First-principles data

Crystal; Space group; System; Method; Remark; Result; observed
BaCa2Bi2; Cmc21, #36; -; DFT (PBE); -; computed bandgap energy 0.00 eV; -
SrZrFe4; F-43m; spins ferromagnetic; TPSS; doubtful: it includes the strain energy of another functional's geometry; formation enthalpy 0.32 eV/atom; -
InGe; F-43m; at 4 GPa; DFT (PBEsol); -; mean atomic volume 26.4 Å^3/atom; -
GeSiCSn; Pmm2; -; PET-OMat-S (machine-learned potential); -; mean atomic volume 18.8 Å^3/atom; -
Ag2Mg2CO; R3m, #160; -0.8% biaxial strain in the (0001) plane; SevenNet-l3i5 (machine-learned potential); -; mean atomic volume 15.9 Å^3/atom; -
delta-WN; P-6m2; at 10 GPa; DFT (PBE); -; "electronic DOS in a window of about ±0.2 eV centered on the Fermi energy 0.500 states/eV per atom; mean magnitude of the group velocity on the Fermi surface 7.244 10⁵ m/s"; -
NaLiNb2O6; R3, #146; +0.75% shear strain between [0001] and [1-100]; MACE-MPA-0 (machine-learned potential); -; "energy relative to the unstrained structure 0.063 meV/atom; τ_shear 0.225 GPa"; -
Si11C; Pm, #6; -1% biaxial strain in the (001) plane; MACE-MPA-0 (machine-learned potential); -; "energy relative to the unstrained structure 2.004 meV/atom; direction-averaged in-plane stress σ_ip (positive for tension) -1.743 GPa"; -
VTaO4; I-4m2; -3% biaxial strain in the (110) plane; DFT (PBE); -; "electronic DOS in a window of about ±0.2 eV centered on the Fermi energy 0.521 states/eV per atom; spin polarization around the Fermi energy 91.31 %; highest spin magnetic moment among all atomic sites 1.420 μB"; -
ordered Sn0.5Si0.5O2; C2, #5; -0.75% uniaxial strain along [010]; MACE-MPA-0 (machine-learned potential); -; "energy relative to the unstrained structure 0.130 meV/atom; uniaxial normal stress (compression negative) -0.287 GPa"; -
Hf3Nb4; Fmm2; -0.5% uniaxial strain along [010]; DFT (PBE); -; "a-axis lattice constant 3.371 Å; lattice parameter b 4.937 Å; c-axis lattice parameter 33.21 Å; crystallographic density D_x 10.90 g/cm³; average nearest-neighbor distance 2.838 Å; shortest Nb–X distance (X in the first shell) 2.746 Å"; -
LiAl3; P63/mmc, #194; -; DFT (PBE); doubtful; electronic DOS in a window of about ±0.2 eV centered on the Fermi energy 0.353 states/eV per atom; -
antimony sulfide iodide; Pnma, #62; +1% biaxial strain in the (001) plane; PBE+D3(BJ); -; mean atomic volume 29.1 Å^3/atom; unstrained SbSI (Pnma): volume = 29.49 Å³/atom (diffraction)
A15 V3Ga; Pm-3n; -; DFT (r2SCAN); -; mean atomic volume 13.5 Å^3/atom; -
TiTaW2Co12; Amm2; -0.75% biaxial strain in the (001) plane; PET-OMat-S (machine-learned potential); -; "energy relative to the unstrained structure 2.003 meV/atom; direction-averaged in-plane stress σ_ip (positive for tension) -3.701 GPa"; -
ordered PbSe0.5Te0.5; R-3m, #166; -; DFT (PBE); without LO-TO splitting; top zone-centre optical mode 118 1/cm; -